DFT results

Within HSE06@PBE, the (001) surface of NaBiF6 (space group Fm-3m) (4.3 Å film) is found to have a calculated smallest direct gap of 5.593 eV.
a (1 1 0)-oriented B3 ZnO surface (8.0 Å film) was studied in GGA-PBEsol, where its calculated smallest direct gap equals 1.205 eV. As measured, bulk ZnO (zinc blende, F-43m) has a band gap of 3.27 eV.
Zr2TiSnN4Cl4 (space group Fmm2) was studied in DFT-LDA, where its calculated smallest direct gap equals 1.245 eV.
a (0 0 1)-oriented PdSeS surface (space group P2_1/c) (5.8 Å film) was studied in GGA-PBE, where its calculated smallest direct gap equals 0.768 eV. In experiments on bulk PdSeS (alloy, Pbca), the band gap is 0.65 eV.
Within PBE+D3, SrHBr (space group P4/nmm) is found to have a calculated smallest direct gap of 4.127 eV.
a (1 1 0)-oriented LaTaN2O surface (space group Fmmm) (8.4 Å film) was studied in GGA-PBEsol, where its calculated smallest direct gap equals 1.129 eV. Measurements on bulk LaTaN2O (alloy, Imma) find a band gap of 2.0 eV (optical measurement).
a (11-20)-oriented ZnSiN2 surface (space group R3m) (6.1 Å film) was studied in HSE06@PBE, where its calculated smallest direct gap equals 2.854 eV.
a (1 0 0)-oriented HfO2 surface (space group Pca2_1) (5.3 Å film) was studied in GGA-PBE, where its calculated smallest direct gap equals 4.180 eV. In the lab, bulk HfO2 (monoclinic, P21/c) shows a smallest direct gap of 5.61 eV (powder, 300 K, diffuse reflectance).
a (1 0 0)-oriented cotunnite-type CaH2 surface (space group Pnma) (14.8 Å film) was studied in HSE06@PBE, where its calculated smallest direct gap equals 4.455 eV.
Within GGA-PBE, a (11-20)-oriented HgZnSe2 surface (space group P3m1) (8.3 Å film) is found to have a calculated smallest direct gap of 1.381 eV.
Within HSE06@PBE, a sheet of SnSSe (space group Cm) (2 layers) is found to have a calculated smallest direct gap of 1.498 eV.
a (11-20)-oriented Ga2AlAs3 surface (space group P3m1) (8.1 Å film) was studied in HSE06@PBE, where its calculated smallest direct gap equals 1.940 eV.
Ru2GeSi (space group P2_1) was studied in HSE (remark: doubtful: the step to a band edge, which was taken from another method's bands, may not hold here), where its calculated smallest direct gap equals 0.771 eV. As measured, RuSi0.5Ge0.5 (alloy, P213) has a band gap of 0.2 eV (electrical transport).
Within PBE0@PBE, a (0001)-oriented CaMg2Bi2 surface (space group P-3m1) (22.8 Å film) is found to have a calculated smallest direct gap of 1.791 eV.
Within HSE06@PBE, a (11-20) surface slab of MgZnSe2 (about 8 Å thick) is found to have a calculated smallest direct gap of 3.383 eV.
a (1 0 0)-oriented Sr2ZrTiO6 surface (space group I4/m) (8.4 Å film) was studied in B3LYP, where its calculated smallest direct gap equals 4.808 eV.
a (10-10)-oriented wurtzite ZnSe surface (space group P6_3mc) (10.4 Å film) was studied in HSE06@PBE, where its calculated smallest direct gap equals 2.713 eV. As measured, bulk ZnSe (wurtzite, P63mc) has a band gap of 2.8 eV (0 K, direct).
Within HSE, alpha-YbH2 (remark: 4f levels left out) is found to have a calculated smallest direct gap of 5.032 eV.
Within PBE0@PBE, a (010) film of Ga2Se3 (about 12 Å thick) is found to have a calculated smallest direct gap of 2.846 eV.
a (1 1 0)-oriented rock-salt PbSe surface (space group Fm-3m) (8.8 Å film) was studied in HSE, where its calculated smallest direct gap equals 1.802 eV. Experiment gives bulk PbSe (rocksalt, Fm-3m) a smallest direct gap of 0.29 eV (300 K).
a (11-20)-oriented Ge4Si3C surface (space group P3m1) (7.5 Å film) was studied in DFT-LDA (remark: doubtful: the gap is so narrow that the bands may be crossed or inverted), where its calculated smallest direct gap equals 0.226 eV.
Within GGA-PBE, a (11-20)-oriented Zn5S3Se2 surface (space group R3m) (5.9 Å film) is found to have a calculated smallest direct gap of 2.390 eV.
Within GGA-PBE, a (0 1 0)-oriented HfTiS4 surface (space group Pc) (12.4 Å film) is found to have a calculated smallest direct gap of 1.000 eV.
a (1 0 0)-oriented matlockite-type SrFBr surface (8.3 Å film) was studied in PBE0@PBE, where its calculated smallest direct gap equals 6.124 eV.
The (110) surface of BaSrO2 (space group P4/mmm) (10.7 Å film) was studied in PBE0@PBE, where its calculated smallest direct gap equals 3.932 eV.
Zn2SeTe (space group R3m) was studied in GGA-PBEsol, where its calculated smallest direct gap equals 0.505 eV. In the lab, ZnSe0.5Te0.5 (alloy, F-43m) shows a band gap of 2.3 eV.
Within DFT-LDA, BSbO4 (space group I-4) is found to have a calculated smallest direct gap of 3.046 eV.
a (10-10)-oriented wurtzite MgTe surface (16.0 Å film) was studied in DFT-LDA, where its calculated smallest direct gap equals 2.170 eV. As measured, bulk MgTe (β, wurtzite, P63mc) has a band gap of 3.49 eV (direct).
A 2D slab of SnGeSeTe (space group Pm) (2 layers) was studied in GGA-PBE, where its calculated smallest direct gap equals 0.406 eV.
a (0 1 0)-oriented orthorhombic PbCl2 surface (4.5 Å film) was studied in GLLB-SC, where its calculated smallest direct gap equals 5.670 eV. Experimentally, bulk PbCl2 (orthorhombic, Pnma) has a band gap of 4.86 eV (5 K, from n=1 and n=2 excitons, assumed hydrogenic, exciton series).
a (1 1 0)-oriented AlN surface (space group F-43m) (4.6 Å film) was studied in HSE06@PBE, where its calculated smallest direct gap equals 3.417 eV. Experiment gives AlN (F-43m) a smallest direct gap of 5.93 eV (film, spectroscopic ellipsometry).
The (0001) surface of lonsdaleite (C) (8.3 Å film, hydrogen-capped) was studied in GGA-PBEsol, where its calculated smallest direct gap equals 2.527 eV. In the lab, bulk C (diamond, Fd-3m) shows a smallest direct gap of 7.3 eV (Γ25'v to Γ15c).